trigonal Cu$_5$TeS$_4$ (P-3m1) by HSE06+D3 → density 5.39 g cm⁻³
AlVO(BO3) (Pnma) by r²SCAN+U → ΔH$_f$ -2.78 eV/atom
orthorhombic TeO$_3$ (Fddd) by DFT-r2SCAN → calculated energy band gap 2.80 eV [observed: TeO3 (VF3-type rhombohedral (phase I, beta-TeO3), R-3c): band gap = 3.25 eV (powder)]
rhombohedral GaHF$_4$ (R3c) by r²SCAN+rVV10 → density 3.97 g cm⁻³, decomposition energy ΔE$_d$ (compound minus competing phases) 38 meV per atom, cohesion energy 3.97 eV/atom
monoclinic BAsO$_3$Se (P2$_1$) by r²SCAN+rVV10 → ΔH$_f$ -1.52 eV/atom
Sc16RuGa6Al8Si (Fm-3m) by DFT-r2SCAN → density 4.12 g cm⁻³, cohesion energy 4.33 eV/atom, total DOS at the Fermi energy 0.339 per eV per atom
YCoC2 (Amm2) by DFT-r2SCAN → density 5.98 g cm⁻³, decomposition energy ΔE$_d$ (compound minus competing phases) 5 meV per atom, cohesion energy 6.40 eV/atom, total DOS at the Fermi energy 0.35 per eV per atom
LiAu3Al5 (Imm2) by DFT-r2SCAN → magnetization M 0.00 μ_B/atom